Simulation summary

VPO5 (P4/nmm, No. 129), P4/n starting geometry by LDA+U -> volume per atom 10.7 A^3/atom; vs measured: VPO5 (Pnma): volume 11.87 Å³/atom (diffraction)
InBa2 (P-62m, No. 189) by r2SCAN+SOC -> volume per atom 46.0 A^3/atom
AlIn6Sb7 (R3m, No. 160), -1.5% strain applied along the [1-100] axis by BEEF-vdW -> volume per atom 36.1 A^3/atom
Sn2BeCd3Se6 (P3m1) by r²SCAN -> volume per atom 29.3 A^3/atom
ReV2S6 (Cm, No. 8), -0.75% strain applied along the [010] axis by rVV10 -> volume per atom 17.5 A^3/atom
Cd2Cu2Pd (R-3m, No. 166) by r2SCAN+D3(BJ) -> volume per atom 15.2 A^3/atom
Cu (Fm-3m, No. 225), -1.5% strain applied along the [001] axis by GFN1-xTB (tight binding) -> volume per atom 13.9 A^3/atom; vs measured: unstrained Cu (Fm-3m): volume 11.81 Å³/atom (diffraction)
Ta4W5 (I4/mmm) by LDA -> volume per atom 16.1 A^3/atom